DFT results

MACE-MPA-0 (machine-learned potential) gives Pb3La (space group #221) an average volume per atom of 30 Å³ per atom. In the lab, it shows a volume of 30.16 Å³/atom (diffraction).